DFT results

## Pd7Ta6 in R-3m, constrained to the Ta6Ni7 lattice
r2SCAN meta-GGA results
single-crystal elastic constant C33: 728.5 GPa
single-crystal elastic constant C44: 101.8 GPa
νH: 0.352
vL (polycrystal): 6.302 km s⁻¹
isotropic aggregate VS: 3.015 km s⁻¹
θD from the mean sound velocity: 422.9 K

## BaSnO3 in R-3
r2SCAN meta-GGA results
single-crystal elastic constant C33: 127.5 GPa
single-crystal elastic constant C44: 37.21 GPa
νH: 0.330
vL (polycrystal): 5.035 km s⁻¹
isotropic aggregate VS: 2.535 km s⁻¹
θD from the mean sound velocity: 334.3 K
experiment: BaSnO3 (Pm-3m): longitudinal speed of sound 6373 m/s (ceramic, 95% dense, ultrasonic pulse-echo), transverse speed of sound 3.81 km/s (at 95% of the theoretical density, at room temperature, by ultrasonic pulse-echo, on a sintered polycrystal); BaSnO3 (cubic, Pm-3m): Poisson's ratio 0.22 (ceramic), Debye temperature 522 K (ceramic, from elastic constants, about 95% dense, ultrasonic pulse-echo)

## Ni2PtCu5 in I4/mmm
DFT (PBEsol) results
single-crystal elastic constant C33: 238.7 GPa
single-crystal elastic constant C44: 110.5 GPa
νH: 0.347
vL (polycrystal): 5.063 km s⁻¹
isotropic aggregate VS: 2.453 km s⁻¹
θD from the mean sound velocity: 362.9 K

## LuZnGe in P63/mmc, on the lattice of LaZnGe
DFT (PBEsol) results
single-crystal elastic constant C33: 67.53 GPa
single-crystal elastic constant C44: 22.49 GPa
νH: 0.186
vL (polycrystal): 3.201 km s⁻¹
isotropic aggregate VS: 1.989 km s⁻¹
θD from the mean sound velocity: 231.8 K

## BaPtTeO6 in P312
DFT (PBEsol) results
single-crystal elastic constant C33: 117.7 GPa
single-crystal elastic constant C44: 36.32 GPa
νH: 0.329
vL (polycrystal): 4.790 km s⁻¹
isotropic aggregate VS: 2.417 km s⁻¹
θD from the mean sound velocity: 324.6 K

## In5PtHf in P4/mmm
vdW-DF-C09 results
single-crystal elastic constant C33: 132.0 GPa
single-crystal elastic constant C44: 20.63 GPa
νH: 0.377
vL (polycrystal): 3.457 km s⁻¹
isotropic aggregate VS: 1.536 km s⁻¹
θD from the mean sound velocity: 184.1 K

## Ti3RuNb2 in P6_3/mmc
HSE06 hybrid DFT results
single-crystal elastic constant C33: 299.1 GPa
single-crystal elastic constant C44: 69.52 GPa
νH: 0.304
vL (polycrystal): 6.227 km s⁻¹
isotropic aggregate VS: 3.301 km s⁻¹
θD from the mean sound velocity: 430.8 K

## PtCoLa2C in P4/mmm, constrained to the La2CoAuC lattice
r2SCAN meta-GGA results
single-crystal elastic constant C33: 278.9 GPa
single-crystal elastic constant C44: 13.63 GPa
max. atomic spin moment ms: 0.000 Bohr magnetons
νH: 0.338
vL (polycrystal): 4.039 km s⁻¹
isotropic aggregate VS: 1.997 km s⁻¹